First-principles data

Formula, Space group, System, Theory, Result, experiment
rhombohedral GeH, "R3̄m, #166", on the lattice of SiH, MS0, calculated minimum direct band gap 2.217 eV, -
cubic Sn₆SiO₈, "F4̄3m, #216", at 2.5 GPa, r2SCAN meta-GGA, calculated minimum direct band gap 1.800 eV, -
orthorhombic In₃GaP₃As, "Amm2, #38", +2% biaxial strain in the (001) plane, DFT (PBEsol), calculated minimum direct band gap 0.250 eV, -
Mg5S3Se2, Cm, +1.2% biaxial strain in the (001) plane, DD-PBE0, calculated minimum direct band gap 4.552 eV, -
monoclinic BaBiSe₃, "C2/m, #12", -, HSE06 hybrid DFT, calculated minimum direct band gap 1.534 eV, -
half-Heusler TaRhSn, -, +1.5% biaxial strain in the (001) plane, PBE0, calculated minimum direct band gap 2.592 eV, -
L21 ZrRu₂Sn, -, -, MS2, calculated minimum direct band gap 0.319 eV, -
monoclinic ordered Ge₀.₆₂₅Si₀.₃₇₅, "Cm, #8", -1% biaxial strain in the (010) plane, HSE06 hybrid DFT, calculated minimum direct band gap 1.238 eV; strain energy per atom 2.662 meV/atom; mean biaxial stress (tension positive) -1.984 GPa, -
monoclinic As₄S₅, "P2₁, #4", on the lattice of P4S5, optB86b-vdW, calculated minimum direct band gap 1.632 eV, -
hexagonal CaZnOS, "P6₃mc, #186", -, SCAN, calculated minimum direct band gap 3.267 eV, band gap 3.7 eV (experimental value quoted from Sambrook et al. 2007)
trigonal CdHgBe₂Te₄, "P3m1, #156", -, HSE06 hybrid DFT, calculated minimum direct band gap 1.363 eV, -
In2AlGaS4, Cm, +1% biaxial strain in the (010) plane, HLE17, calculated minimum direct band gap 2.200 eV, -